First-principles data

Task: estimate the GGA-PBEsol result for M′-type neodymium tantalate (biaxial ε$_∥$ = +2%, (010) plane).
Answer: cell parameter a 5.312 Å, unit-cell parameter b 5.431 Å, lattice constant c 5.491 Å, density ρ 8.221 g/cm^3, mean nearest-neighbor separation 2.009 Å and minimum first-shell coordination distance d$_{min}$ of Ta 1.883 Å
In experiments on NdTaO4 (P2/c), a = 5.244, b = 5.597, c = 5.428 Å (X-ray diffraction, on the paper's own axes).

Task: estimate the PET-OMat-S (machine-learned potential) result for elpasolite CLLC [Fm$\bar{3}$m] (P = 2 GPa) (remark: without LO-TO splitting).
Answer: highest Γ-point phonon frequency 289 1/cm